Simulation summary

CdI2-type PtSe$_{2}$, +2% equibiaxial strain in (0001), other strain components zero
functional: PBE+D3(BJ)
density of states N(E) averaged over approximately E$_{F}$ ± 0.2 eV: 0.250 states/eV per atom
strain energy per atom: 11.94 meV/atom
average in-plane stress (σ$_{xx}$ + σ$_{yy}$)/2 (tensile > 0): 4.636 GPa

LiCd$_{2}$Al$_{2}$ (space group #129)
functional: DFT-PBE
remark: doubtful
density of states N(E) averaged over approximately E$_{F}$ ± 0.2 eV: 0.355 states/eV per atom

TaNbW$_{5}$Mo (space group #160), +0.8% isotropic strain within the (0001) plane
functional: DFT-r2SCAN
remark: doubtful
density of states N(E) averaged over approximately E$_{F}$ ± 0.2 eV: 0.369 states/eV per atom

Ru$_{2}$GeSi (space group #26), lattice fixed to that of Ni$_{2}$GeSi
functional: DFT-r2SCAN
density of states N(E) averaged over approximately E$_{F}$ ± 0.2 eV: 0.659 states/eV per atom

CuAl (space group #221)
functional: DFT-PBEsol
density of states N(E) averaged over approximately E$_{F}$ ± 0.2 eV: 0.323 states/eV per atom
average band velocity magnitude at E$_{F}$: 8.950 10⁵ m/s

L10 FePd, P = 1.5 GPa
functional: DFT-PBEsol
density of states N(E) averaged over approximately E$_{F}$ ± 0.2 eV: 0.624 states/eV per atom
average band velocity magnitude at E$_{F}$: 4.814 10⁵ m/s
spin polarisation near the Fermi level: -56.72 %
maximum local spin moment: 2.914 Bohr magnetons
experiment: FePd (P4/mmm) at ambient pressure: ordered moment = 3.01 μB (for Fe, extrapolated from room temperature to 0 K, by neutron diffraction)

Sn2GeC (space group P-4m2), -2% biaxial strain in the (001) plane
functional: revPBE
density of states N(E) averaged over approximately E$_{F}$ ± 0.2 eV: 0.169 states/eV per atom
average band velocity magnitude at E$_{F}$: 4.050 10⁵ m/s

TaNb$_{2}$TiN$_{4}$ (space group #160)
functional: LAK
density of states N(E) averaged over approximately E$_{F}$ ± 0.2 eV: 0.433 states/eV per atom

BiVTe4 (space group P2/m), -2.4% biaxial strain in the (001) plane
functional: DFT-PBEsol
density of states N(E) averaged over approximately E$_{F}$ ± 0.2 eV: 0.544 states/eV per atom
spin polarisation near the Fermi level: 31.09 %
maximum local spin moment: 1.013 Bohr magnetons
strain energy per atom: 7.173 meV/atom
average in-plane stress (σ$_{xx}$ + σ$_{yy}$)/2 (tensile > 0): -1.700 GPa

ZrTaNb$_{2}$N$_{4}$ (space group #156), +2.4% isotropic strain within the (0001) plane
functional: DFT-r2SCAN
density of states N(E) averaged over approximately E$_{F}$ ± 0.2 eV: 0.262 states/eV per atom
strain energy per atom: 26.60 meV/atom
average in-plane stress (σ$_{xx}$ + σ$_{yy}$)/2 (tensile > 0): 15.57 GPa

Al$_{2}$GaNAs$_{2}$ (space group #156), lattice fixed to that of Al$_{2}$GaNP$_{2}$
functional: DFT-PBEsol
density of states N(E) averaged over approximately E$_{F}$ ± 0.2 eV: 0.090 states/eV per atom

A15 Cr$_{3}$Si, +2% isotropic strain within the (110) plane
functional: DFT-r2SCAN
density of states N(E) averaged over approximately E$_{F}$ ± 0.2 eV: 0.675 states/eV per atom
strain energy per atom: 14.69 meV/atom
average in-plane stress (σ$_{xx}$ + σ$_{yy}$)/2 (tensile > 0): 10.10 GPa

rock-salt ZrN (space group Fm-3m), at 8 GPa
functional: DFT-PBE
density of states N(E) averaged over approximately E$_{F}$ ± 0.2 eV: 0.318 states/eV per atom
average band velocity magnitude at E$_{F}$: 10.54 10⁵ m/s

BiVAs$_{2}$Cl$_{2}$ (space group #187)
functional: rev-vdW-DF2
density of states N(E) averaged over approximately E$_{F}$ ± 0.2 eV: 0.796 states/eV per atom
spin polarisation near the Fermi level: 54.75 %
maximum local spin moment: 0.745 Bohr magnetons

Ta$_{5}$Al$_{2}$C$_{3}$ (space group #166), lattice fixed to that of Hf$_{5}$Al$_{2}$C$_{3}$
functional: LAK
density of states N(E) averaged over approximately E$_{F}$ ± 0.2 eV: 0.321 states/eV per atom

RuPt2NiSi2 (space group R-3m)
functional: WC
density of states N(E) averaged over approximately E$_{F}$ ± 0.2 eV: 0.893 states/eV per atom